formula; space group; method; result; expt.
CoNi2; C2/m, No. 12; r2SCAN; "plasma frequency ωp 5.93 eV; r.m.s. Fermi speed 3.40 ×10⁵ m/s; ρλ 7.53 ×10⁻¹⁶ Ω m²; min. plasma freq. 5.34 eV; maximum plasma energy ħω_p 6.75 eV; ρ0λ along the best axis 5.20 ×10⁻¹⁶ Ω m²"; -
MnNi6Cu5; P2/m; r2SCAN; "plasma frequency ωp 5.34 eV; r.m.s. Fermi speed 4.03 ×10⁵ m/s; ρλ 8.76 ×10⁻¹⁶ Ω m²; min. plasma freq. 5.22 eV; maximum plasma energy ħω_p 5.56 eV; ρ0λ along the best axis 7.65 ×10⁻¹⁶ Ω m²"; -
Ir; R-3m, No. 166; r2SCAN; "plasma frequency ωp 9.43 eV; r.m.s. Fermi speed 7.87 ×10⁵ m/s; ρλ 4.73 ×10⁻¹⁶ Ω m²; min. plasma freq. 7.53 eV; maximum plasma energy ħω_p 10.25 eV; ρ0λ along the best axis 4.23 ×10⁻¹⁶ Ω m²"; Ir (Fm-3m): product of resistivity and mean free path 3.8 10⁻¹⁶ Ω m² (film, 295 K, by Fuchs' model, Fuchs-Sondheimer fit of resistivity against thickness)
SnP2; Cmmm, No. 65; r2SCAN; "plasma frequency ωp 5.44 eV; r.m.s. Fermi speed 8.64 ×10⁵ m/s; ρλ 15.3 ×10⁻¹⁶ Ω m²; min. plasma freq. 5.00 eV; maximum plasma energy ħω_p 5.70 eV; ρ0λ along the best axis 13.6 ×10⁻¹⁶ Ω m²"; -
CoRuP; P4/nmm, No. 129; r2SCAN; "plasma frequency ωp 2.52 eV; r.m.s. Fermi speed 3.09 ×10⁵ m/s; ρλ 28.8 ×10⁻¹⁶ Ω m²; min. plasma freq. 2.44 eV; maximum plasma energy ħω_p 2.67 eV; ρ0λ along the best axis 26.8 ×10⁻¹⁶ Ω m²"; -
Ag2AuSiS4; I-42m, No. 121; r2SCAN; "plasma frequency ωp 2.05 eV; r.m.s. Fermi speed 2.15 ×10⁵ m/s; ρλ 26.5 ×10⁻¹⁶ Ω m²; min. plasma freq. 1.26 eV; maximum plasma energy ħω_p 2.35 eV; ρ0λ along the best axis 20.3 ×10⁻¹⁶ Ω m²"; -
Nb3Ga2N; P4132, No. 213; r2SCAN; "plasma frequency ωp 1.79 eV; r.m.s. Fermi speed 2.24 ×10⁵ m/s; ρλ 38.2 ×10⁻¹⁶ Ω m²"; -
BaRh2InGa; P4/nmm, No. 129; r2SCAN; "plasma frequency ωp 3.00 eV; r.m.s. Fermi speed 3.89 ×10⁵ m/s; ρλ 23.2 ×10⁻¹⁶ Ω m²; min. plasma freq. 1.99 eV; maximum plasma energy ħω_p 3.39 eV; ρ0λ along the best axis 18.4 ×10⁻¹⁶ Ω m²"; -
Ta5Sb; Cmmm, No. 65; r2SCAN; "plasma frequency ωp 3.90 eV; r.m.s. Fermi speed 4.00 ×10⁵ m/s; ρλ 14.6 ×10⁻¹⁶ Ω m²; min. plasma freq. 3.23 eV; maximum plasma energy ħω_p 4.65 eV; ρ0λ along the best axis 10.7 ×10⁻¹⁶ Ω m²"; -
Y7Zn3; Amm2, No. 38; r2SCAN; "plasma frequency ωp 1.94 eV; r.m.s. Fermi speed 1.91 ×10⁵ m/s; ρλ 29.1 ×10⁻¹⁶ Ω m²; min. plasma freq. 1.11 eV; maximum plasma energy ħω_p 2.45 eV; ρ0λ along the best axis 21.1 ×10⁻¹⁶ Ω m²"; -
α′-Ag3In; Pm-3m, No. 221; r2SCAN; "plasma frequency ωp 8.56 eV; r.m.s. Fermi speed 13.4 ×10⁵ m/s; ρλ 9.29 ×10⁻¹⁶ Ω m²"; -
CaFe2Ge3; Cmcm, No. 63; r2SCAN; "plasma frequency ωp 1.08 eV; r.m.s. Fermi speed 2.25 ×10⁵ m/s; ρλ 104 ×10⁻¹⁶ Ω m²; min. plasma freq. 0.97 eV; maximum plasma energy ħω_p 1.18 eV; ρ0λ along the best axis 93.3 ×10⁻¹⁶ Ω m²"; -
Ba4Ge5Si2; P2/m, No. 10; r2SCAN; "plasma frequency ωp 2.43 eV; r.m.s. Fermi speed 4.10 ×10⁵ m/s; ρλ 36.9 ×10⁻¹⁶ Ω m²; min. plasma freq. 2.17 eV; maximum plasma energy ħω_p 2.82 eV; ρ0λ along the best axis 28.2 ×10⁻¹⁶ Ω m²"; -
Y4CAsSe2; P2/m; r2SCAN; "plasma frequency ωp 3.57 eV; r.m.s. Fermi speed 6.81 ×10⁵ m/s; ρλ 26.9 ×10⁻¹⁶ Ω m²; min. plasma freq. 3.28 eV; maximum plasma energy ħω_p 3.77 eV; ρ0λ along the best axis 25.3 ×10⁻¹⁶ Ω m²"; -
Sc7In; Fm-3m; r2SCAN; "plasma frequency ωp 2.31 eV; r.m.s. Fermi speed 2.51 ×10⁵ m/s; ρλ 23.8 ×10⁻¹⁶ Ω m²"; -
Sr6RhN; C2/m, No. 12; r2SCAN+rVV10; "plasma frequency ωp 2.12 eV; r.m.s. Fermi speed 3.54 ×10⁵ m/s; ρλ 42.1 ×10⁻¹⁶ Ω m²; min. plasma freq. 1.78 eV; maximum plasma energy ħω_p 2.39 eV; ρ0λ along the best axis 33.8 ×10⁻¹⁶ Ω m²"; -
NaPtF6; R-3, No. 148; r2SCAN; "plasma frequency ωp 0.33 eV; r.m.s. Fermi speed 0.53 ×10⁵ m/s; ρλ 252 ×10⁻¹⁶ Ω m²; min. plasma freq. 0.33 eV; maximum plasma energy ħω_p 0.34 eV; ρ0λ along the best axis 243 ×10⁻¹⁶ Ω m²"; -
Sc2TaAl9; P4/mmm; r2SCAN; "plasma frequency ωp 5.43 eV; r.m.s. Fermi speed 7.16 ×10⁵ m/s; ρλ 13.2 ×10⁻¹⁶ Ω m²; min. plasma freq. 5.42 eV; maximum plasma energy ħω_p 5.47 eV; ρ0λ along the best axis 12.8 ×10⁻¹⁶ Ω m²"; -
Ni3CuAl4; P4/mmm, No. 123; r2SCAN; "plasma frequency ωp 6.38 eV; r.m.s. Fermi speed 7.61 ×10⁵ m/s; ρλ 9.42 ×10⁻¹⁶ Ω m²; min. plasma freq. 5.79 eV; maximum plasma energy ħω_p 6.66 eV; ρ0λ along the best axis 8.76 ×10⁻¹⁶ Ω m²"; -
Ca2Sc2Sb2O; I4/mmm, No. 139; r2SCAN; "plasma frequency ωp 2.03 eV; r.m.s. Fermi speed 2.77 ×10⁵ m/s; ρλ 36.1 ×10⁻¹⁶ Ω m²; min. plasma freq. 1.16 eV; maximum plasma energy ħω_p 2.34 eV; ρ0λ along the best axis 28.1 ×10⁻¹⁶ Ω m²"; -
Nb3Ga2; P4/mbm; r2SCAN; "plasma frequency ωp 3.71 eV; r.m.s. Fermi speed 4.90 ×10⁵ m/s; ρλ 18.2 ×10⁻¹⁶ Ω m²; min. plasma freq. 3.12 eV; maximum plasma energy ħω_p 4.68 eV; ρ0λ along the best axis 11.6 ×10⁻¹⁶ Ω m²"; -
CaAu4Ga4; P42/nmc; r2SCAN; "plasma frequency ωp 4.78 eV; r.m.s. Fermi speed 7.06 ×10⁵ m/s; ρλ 16.2 ×10⁻¹⁶ Ω m²; min. plasma freq. 3.77 eV; maximum plasma energy ħω_p 5.22 eV; ρ0λ along the best axis 13.7 ×10⁻¹⁶ Ω m²"; -
Sc10RuAl3; P63/mmc, No. 194; r2SCAN; "plasma frequency ωp 1.62 eV; r.m.s. Fermi speed 1.81 ×10⁵ m/s; ρλ 37.3 ×10⁻¹⁶ Ω m²; min. plasma freq. 1.56 eV; maximum plasma energy ħω_p 1.65 eV; ρ0λ along the best axis 35.8 ×10⁻¹⁶ Ω m²"; -
Mg3Co2Al7; C2/c, No. 15; r2SCAN; "plasma frequency ωp 3.06 eV; r.m.s. Fermi speed 4.10 ×10⁵ m/s; ρλ 23.4 ×10⁻¹⁶ Ω m²; min. plasma freq. 2.57 eV; maximum plasma energy ħω_p 3.54 eV; ρ0λ along the best axis 19.4 ×10⁻¹⁶ Ω m²"; -
Ca3Ga4; Immm, No. 71; r2SCAN; "plasma frequency ωp 3.50 eV; r.m.s. Fermi speed 4.65 ×10⁵ m/s; ρλ 20.2 ×10⁻¹⁶ Ω m²; min. plasma freq. 2.17 eV; maximum plasma energy ħω_p 4.56 eV; ρ0λ along the best axis 13.0 ×10⁻¹⁶ Ω m²"; -
Rb4NaCe3O8; R-3m; r2SCAN+U; "plasma frequency ωp 0.24 eV; r.m.s. Fermi speed 0.23 ×10⁵ m/s; ρλ 207 ×10⁻¹⁶ Ω m²; min. plasma freq. 0.08 eV; maximum plasma energy ħω_p 0.29 eV; ρ0λ along the best axis 145 ×10⁻¹⁶ Ω m²"; -
SmAuIn; P-62m, No. 189; r2SCAN; "plasma frequency ωp 3.27 eV; r.m.s. Fermi speed 4.85 ×10⁵ m/s; ρλ 23.1 ×10⁻¹⁶ Ω m²; min. plasma freq. 2.08 eV; maximum plasma energy ħω_p 4.84 eV; ρ0λ along the best axis 10.9 ×10⁻¹⁶ Ω m²"; -
NbNiAuZn; P4mm, No. 99; r2SCAN; "plasma frequency ωp 6.14 eV; r.m.s. Fermi speed 5.66 ×10⁵ m/s; ρλ 7.96 ×10⁻¹⁶ Ω m²; min. plasma freq. 4.49 eV; maximum plasma energy ħω_p 6.82 eV; ρ0λ along the best axis 6.65 ×10⁻¹⁶ Ω m²"; -
Y8P3Te3Se; R-3m, No. 166; r2SCAN+rVV10; "plasma frequency ωp 2.30 eV; r.m.s. Fermi speed 3.67 ×10⁵ m/s; ρλ 39.0 ×10⁻¹⁶ Ω m²; min. plasma freq. 1.56 eV; maximum plasma energy ħω_p 2.59 eV; ρ0λ along the best axis 31.6 ×10⁻¹⁶ Ω m²"; -
SrCa2La; R-3m; r2SCAN; "plasma frequency ωp 1.58 eV; r.m.s. Fermi speed 1.97 ×10⁵ m/s; ρλ 43.4 ×10⁻¹⁶ Ω m²; min. plasma freq. 1.55 eV; maximum plasma energy ħω_p 1.65 eV; ρ0λ along the best axis 40.7 ×10⁻¹⁶ Ω m²"; -
LaRh2Cu2B; Cmm2, No. 35; r2SCAN; "plasma frequency ωp 3.75 eV; r.m.s. Fermi speed 4.48 ×10⁵ m/s; ρλ 16.9 ×10⁻¹⁶ Ω m²; min. plasma freq. 2.44 eV; maximum plasma energy ħω_p 5.30 eV; ρ0λ along the best axis 9.59 ×10⁻¹⁶ Ω m²"; -
Am2ZrTiO6; I4/m, No. 87; r2SCAN+U; "plasma frequency ωp 0.25 eV; r.m.s. Fermi speed 0.92 ×10⁵ m/s; ρλ 902 ×10⁻¹⁶ Ω m²; min. plasma freq. 0.22 eV; maximum plasma energy ħω_p 0.26 eV; ρ0λ along the best axis 836 ×10⁻¹⁶ Ω m²"; -